Calculated properties

At the r²SCAN+rVV10 level, LiFe6Ge4(0001) (R-3m) (thickness t = 19.1 Å) (remark: doubtful: it includes the strain energy of another functional's geometry) shows an E_surf of 1.7 J/m². According to optB86b-vdW, a 2D sheet of ordered W0.5Mo0.5S1.5Se0.5 (Pm) (1-layer slab) has a computed smallest direct gap of 1.667 eV. At the SevenNet-0 (machine-learned potential) level, KAgIn2Se2 (P-3m1) shows a B_0 of 36 GPa. According to LDA (VWN), α-MoTe2 has a direction-averaged hole mass m_h (harmonic mean) of 1.480 m₀. According to optB88-vdW, a 2D sheet of As2Te3 (C2/m) (1-layer slab) has a computed smallest direct gap of 0.905 eV. When bulk As2Te3 (C2/m) is measured, the band gap is 0.43 eV. At the DFT (PBEsol) level, In2GaP3(11-20) (P3m1) (thickness t = 8.1 Å) shows an ionization potential (IP) of 5.3 eV. According to r2SCAN meta-GGA, ordered TiGe0.75Si1.25 (C2) has a lattice parameter along the a axis of 4.870 Å, a unit-cell parameter b of 8.384 Å, a c of 8.616 Å and a conventional-cell β of 90.02 deg. At the PET-OMat-S (machine-learned potential) level, Cs4PBr(11-20) (R-3m) (thickness t = 9.4 Å) shows an E_surf of 0.1 J/m². According to SevenNet-l3i5+D3(BJ) (machine-learned potential), Li9BiSb2 (Immm) has an E_f of -0.7 eV atom⁻¹. According to DFT (PBEsol), TiNiAl4(0 1 0) (Amm2) (thickness t = 5.9 Å) has a workfunction of 4.3 eV. At the DFT (PBEsol) level, TiCo (Pm-3m) (remark: not the ground state) shows a magnetic moment per atom of 0.3 μB/atom. According to WC, W3Au5 (Im-3m) (remark: doubtful: it includes the strain energy of another functional's geometry) has a ΔE_mix vs. Im-3m W and Im-3m Au of 684.1 meV atom⁻¹. At the r2SCAN meta-GGA level, K2AgAs (Cmcm) shows a lattice parameter along the a axis of 9.995 Å, a unit-cell parameter b of 7.916 Å and a c of 6.015 Å. According to SevenNet-l3i5+D3(BJ) (machine-learned potential), ScInO3 (R-3) has a V/N of 12 Å³/atom. At the PET-MAD-S 1.6 (machine-learned potential) level, Sb substituting for Bi in La2BiO2 (I4/mmm) (1 in 5) shows a substitutional energy of -0.2 eV. At the DFT (PBE) level, chalcopyrite MgSiN2(1 1 0) (I-42d) (thickness t = 8.2 Å) shows an EA of 2.8 eV. At the vdW-DF2 level, the (100) surface of MgPb (C2/m) (5.5 Å film) (remark: doubtful: it includes the strain energy of another functional's geometry) shows an E_surf of 0.3 J/m². According to PW91, PtZnGa2Al2(0 1 0) (R3m) (thickness t = 4.2 Å) has a workfunction of 4.4 eV. At the r2SCAN meta-GGA level, NaLiMgMn3O8 (R3m) shows a largest atomic spin magnetic moment of 2.580 μ_B. According to DFT (PBEsol), the (010) surface of NaHfGa8 (C2/m) (9.0 Å film) has a workfunction of 3.9 eV. At the r2SCAN meta-GGA level, the neutral point defect Va_Ti in ordered Hf0.25Zr0.5Ti0.25O2 (I-4) (48-atom supercell, referenced to the pure elements) shows a ΔE_f of 15.7 eV. At the PBE0@PBE level, the (11-20) surface of SrPbCl4 (R-3m) (10.0 Å film) shows an ionization potential (IP) of 8.1 eV. At the r2SCAN meta-GGA level, ordered Ta0.5Nb0.5MoAs4 (Cm) shows an E_f of -0.4 eV atom⁻¹. At the r2SCAN meta-GGA level, beta-GaN(1 1 0) (thickness t = 11.2 Å) shows a computed smallest direct gap of 1.795 eV. In the lab, bulk GaN (zincblende, F-43m) shows a band gap of 3.23 eV (298 K).